Calculated properties

Within MS-B86bl, PdZr2S6 (space group P-1, triclinic) (remark: doubtful: it includes the strain energy of another functional's geometry) is found to have a ΔHf of -1.00 eV atom⁻¹.
SnMn3 (space group P6_3/mmc, hexagonal) was studied in GGA-PBEsol, where its net magnetic moment μ equals 1.25 μ_B/atom.
CdI2-type silicon(IV) sulfide (space group P-3m1, trigonal) was studied in r²SCAN, where its directionally averaged hole effective mass (harmonic mean) equals 0.477 m₀.
GeTiO3 (space group Amm2) was studied in HSE06, where its calculated minimum vertical band gap equals 3.391 eV.
Within SevenNet-l3i5 (machine-learned potential), Lu2MgSiSe6 (space group R-3, rhombohedral) is found to have a bulk modulus B0 of 49 GPa.
B2 TiNi (space group Pm-3m, cubic) (pressure: 16 GPa) was studied in r²SCAN (remark: doubtful: two programs disagree under PBEsol), where its n(589 nm) equals 2.131.
Within r²SCAN, CoCu (space group P-3m1) is found to have an electronic DOS in a window of about ±0.4 eV centered on the Fermi energy of 0.718 states/eV per atom, a spin polarisation near the Fermi level of -59.97 %, a second-order elastic constant C11 of 208.7 GPa, a second-order elastic constant C12 of 200.0 GPa, a second-order elastic constant C13 of 75.97 GPa and a second-order elastic constant C33 of 355.6 GPa.
Within CHGNet 0.3.0 (machine-learned potential), MoMgF6 (space group P-31c, trigonal) (remark: without LO-TO splitting) is found to have a highest phonon wavenumber at q = 0 (without LO–TO splitting) of 579 cm^-1.
Within GGA-PBEsol, ZrPb2O2Se2 (space group I4/mmm, tetragonal) (+2% uniaxial strain parallel to [110]) is found to have a conduction-band effective mass of 0.25 m₀.
Within revTPSS, CoPt2Fe2Mn (space group P4/mmm, tetragonal) is found to have a net magnetic moment μ of 2.08 μ_B/atom.
Within LDA, MoTiSe4 (space group Cmm2, orthorhombic) (fixed WMoSe4 cell) is found to have an electronic DOS in a window of about ±0.2 eV centered on the Fermi energy of 0.625 states/eV per atom.
Within GGA-PBEsol, Fe4CrV5 (space group P4/mmm, tetragonal) (remark: doubtful) is found to have a Hill-averaged shear modulus GH of 77.83 GPa, a modulus of elasticity (Hill average) of 210.9 GPa, a second-order elastic constant C11 of 352.2 GPa, a second-order elastic constant C12 of 184.0 GPa, a second-order elastic constant C13 of 193.1 GPa and a second-order elastic constant C33 of 336.4 GPa.
BaSrLaFeO6 (space group F-43m) was studied in LDA (remark: not the ground state), where its largest local spin magnetic moment μ_spin equals 2.248 Bohr magnetons.
Within rVV10, C4H4TlI3N2 (space group P-1, triclinic) (remark: doubtful) is found to have a directionally averaged hole effective mass (harmonic mean) of 3.207 m₀.
Cu4NaS4 (space group P-3m1, trigonal) was studied in r²SCAN, where its calculated bandgap energy equals 0.00 eV.
Within GGA-PBEsol, SrLi2O2 (space group I41/amd) is found to have a ΔHf of -2.08 eV atom⁻¹.
Y2S2Se (space group R-3m) was studied in rev-vdW-DF2, where its directionally averaged hole effective mass (harmonic mean) equals 1.064 m₀, its Hill-averaged shear modulus GH equals 16.46 GPa, its modulus of elasticity (Hill average) equals 42.33 GPa, its second-order elastic constant C11 equals 95.34 GPa and its second-order elastic constant C12 equals 27.85 GPa.
Al2Ga2Sc3N7 (space group R3m, rhombohedral) (fixed Sc3In2Al2N7 cell) was studied in vdW-DF2, where its calculated minimum vertical band gap equals 1.385 eV.
Within GGA-PBEsol, Al3NiFe2 (space group P4/mmm, tetragonal) is found to have a cell volume per atom of 11.5 A^3/atom.
Within PET-OMat-S (machine-learned potential), W2SO5 (space group P4mm, tetragonal) is found to have a cell volume per atom of 19.6 A^3/atom.
In the lab, SrRuO3 (phase not stated) shows a band gap of 0 eV (metallic, no gap). Within BEEF-vdW, tetragonal monostrontium ruthenate (space group I4/mcm, tetragonal) is found to have a calculated bandgap energy of 0.00 eV.
Mg8Cu5AuGe2 (space group C2/m) was studied in r²SCAN, where its cell length a equals 15.08 angstrom, its b lattice parameter equals 4.484 angstrom, its c equals 7.780 angstrom, its density equals 5.468 g/cm³, its mean nearest-neighbor separation equals 2.706 angstrom and its cell angle beta (conventional cell) equals 99.58 deg.
Cd4S2SeTe (space group P3m1, trigonal) (-3% strain along [0001], no Poisson relaxation) was studied in Stillinger-Weber (force field), where its minimum optical phonon frequency ω_min at the Γ point (imaginary modes negative) equals 48.68 cm^-1.
C14H4S12 (space group P2_1, monoclinic) was studied in rVV10, where its conduction-band effective mass equals 3.76 m₀.
Measurements on SiO2 (C2/c) find a volume of 11.38 Å³/atom (diffraction). coesite (silicon dioxide) was studied in non-SCC DFTB (tight binding), where its cell volume per atom equals 11.0 A^3/atom.
HgGeSe (space group Pmn2_1, orthorhombic) ((001) biaxial strain, ε = +1.2%) was studied in r²SCAN (remark: doubtful: it relaxed to a cell whose proportions differ from the given one's by over 8%), where its cell volume per atom equals 28.2 A^3/atom.
NiMoTi2 (space group Fm-3m, cubic) was studied in GGA-PBEsol, where its cell volume per atom equals 14.1 A^3/atom.
Within r²SCAN, Ag4SiGeS6 (space group P1, triclinic) (-2% uniaxial strain parallel to [100]) is found to have an energy relative to the unstrained structure of 1.367 meV atom⁻¹ and a uniaxial tensile stress (negative in compression) of -0.978 GPa.
TcBa2S4 (space group I4/mmm, tetragonal) was studied in r²SCAN, where its electronic DOS in a window of about ±0.2 eV centered on the Fermi energy equals 0.433 states/eV per atom.
Al4Ga2AsSb5 (space group P3m1, trigonal) was studied in LDA, where its cell volume per atom equals 27.6 A^3/atom.
Within PET-OMAD-S (machine-learned potential), MoMg3N3 (space group Cmcm, orthorhombic) is found to have a ΔHf of -0.68 eV atom⁻¹.
Experimentally, unstrained Cd2CaP2 (P-3m1) has a band gap of 1.58 eV (powder, photoluminescence). Cd2CaP2 (space group P-3m1, trigonal) ((0001) biaxial strain, ε = -2%) was studied in PBE0@PBE, where its calculated bandgap energy equals 2.34 eV.